DFT results

At the GW (G0W0 from PBEsol) level, ordered Sc$_{0.5}$Al$_{0.5}$N in P3m1, trigonal shows a calculated band gap of 4.3 eV.
At the GLLB-SC level, matlockite ClFPb (-3% biaxial strain in the (001) plane) shows a hole mass (harmonic mean over directions) of 0.972 m_e.
At the PET-MAD-S 1.6 (machine-learned potential) level, Si6CGe5 in P3m1 (+1.5% biaxial strain in the (0001) plane) shows an energy relative to the unstrained cell of 4.922 meV/atom and a mean in-plane stress, positive in tension of 2.667 GPa.
According to Vashishta (force field), orthorhombic tridymite (silica) in C222$_1$, orthorhombic (+2% biaxial strain in the (001) plane, other dimensions held) has an energy relative to the unstrained cell of 2.320 meV/atom and a mean in-plane stress, positive in tension of 1.224 GPa.
Measurements on unstrained TiO2 (anatase, I41/amd) find a smallest direct gap of 3.5 eV. At the GW (G0W0 from PBE) level, TiO2 in P42/nmc (on the lattice of HfO2) shows a calculated smallest direct gap of 3.211 eV.
As measured, BiCl2CuS (Cmcm) has a band gap of 1.44 eV (polycrystal, optical transmission). According to GW (G0W0 from PBE), BiCl$_2$CuS in Cmcm, orthorhombic has a calculated band gap of 1.2 eV.
At the GGA-PBE level, the europium strontium selenide EuSrSe$_2$ in P4/mmm, tetragonal (remark: without LO-TO splitting) shows a highest zone-center phonon of 150 cm-1.
When Fe2N (P-31m) is measured, the volume is 9.75 Å³/atom (diffraction). At the SevenNet-0 (machine-learned potential) level, diiron nitride in P$\bar{3}$1m, trigonal shows a volume of 9 Å³/atom.
According to r²SCAN, ordered Sn$_{0.125}$Si$_{0.375}$Ge$_{0.5}$ in Cm, monoclinic (+0.75% biaxial strain in the (100) plane) has a density of states within about 0.2 eV of the Fermi level of 0.016 states/eV per atom, an energy relative to the unstrained cell of 1.440 meV/atom and a mean in-plane stress, positive in tension of 1.327 GPa.
At the LDA level, the tin rhenium sulfide SnReS$_4$ in P3m1, trigonal shows a density of states within about 0.2 eV of the Fermi level of 0.504 states/eV per atom, a spin polarisation near the Fermi level of 51.67 % and a largest spin moment on one atom of 0.636 μB.
At the GGA-PBE level, intermetallic La$_2$CrGa$_{10}$ in I4/mmm, tetragonal shows a volume of 20 Å³/atom.
At the PBE+D3(BJ) level, NiBrI in R3m (remark: doubtful: the gap is so narrow that the bands may be inverted) shows an electron effective mass of 1.74 m_e.
At the GGA-PBE level, the scandium iron phosphide Sc$_2$Fe$_7$P$_4$ in Pmn2$_1$, orthorhombic shows a largest spin moment on one atom of 1.900 μB.
Experimentally, NaMnBi (P4/nmm) has an ordered moment of 4.58 μB (PbFCl type, for Mn, extrapolated to 0 K). At the PW91 level, intermetallic NaMnBi in P4/nmm, tetragonal shows a largest spin moment on one atom of 3.982 μB.
At the vdW-DF2 level, ordered Cd$_{0.25}$Zn$_{0.75}$O in Cm, monoclinic shows a formation energy of -1.6 eV/atom.
At the GGA-PBEsol level, S$_4$ScSi$_4$V$_2$Y in I4mm, tetragonal (+0.8% biaxial strain in the (001) plane) shows a volume of 16 Å³/atom.